DFT results

We ran DD-r2SCANH on NaMoTl2F6 (Fm-3m, #225) (biaxially strained by +1% in the (111) plane) and found that its calculated VBM–CBM gap is 4.56 eV.
We ran AM05 on TaPd (P4/mmm, #123) and found that its calculated VBM–CBM gap is 0.00 eV.
We ran DFT (r2SCAN) on ZnSnN2 (R-3m, #166) and found that its calculated VBM–CBM gap is 1.18 eV.
We ran hybrid DFT (HSE06) on NaLi2Zr3Rh3Sn3 (Imm2, #44) (external pressure of 12 GPa) and found that its calculated VBM–CBM gap is 1.95 eV.
When Ni2Ga2Sn (P-3m1, #164) is calculated with HSE03, the calculated VBM–CBM gap is 0.00 eV.
We ran hybrid DFT (HSE06) on Ca2MgSe3 (P-3m1) and found that its calculated VBM–CBM gap is 3.18 eV.
When CsGeBr3 (Pnma) is calculated with AM05, the calculated VBM–CBM gap is 2.50 eV.
When Ge3Se5O (P1, #1) is calculated with hybrid DFT (HSE06), the calculated VBM–CBM gap is 1.95 eV.
We ran PBEsol+D3(BJ) on Zn6SSe2Te3 (Pm) and found that its calculated VBM–CBM gap is 0.85 eV.
When Cs2SbOF5 (I4mm, #107) is calculated with DFT-PBEsol, the calculated VBM–CBM gap is 3.20 eV.
We ran HISS on Sc4TiNbIn6 (I4/mmm, #139) and found that its calculated VBM–CBM gap is 0.00 eV.
When chalcopyrite ZnSiP2 (uniaxial [110] strain of -2%) is calculated with DFT (r2SCAN), the calculated VBM–CBM gap is 1.58 eV. Experiment gives unstrained ZnSiP2 (chalcopyrite, I-42d) a band gap of 2.07 eV.
When TaCo2Ni (P4/mmm, #123) is calculated with r2SCAN+SOC, the calculated VBM–CBM gap is 0.00 eV.
When HfVGa (Imma, #74) is calculated with hybrid DFT (HSE06), the calculated VBM–CBM gap is 0.00 eV.
We ran DD-r2SCANH on LiO (C2/m, #12) (external pressure of 6 GPa) and found that its calculated VBM–CBM gap is 7.25 eV. Experimentally, LiO (P63/mmc) at ambient pressure has an optical gap of 3.0 eV (powder, 295 K, UV/Vis diffuse reflectance).
We ran PBEsol+D3 on Sr6SnS8 (Fm-3m, #225) and found that its calculated VBM–CBM gap is 1.16 eV.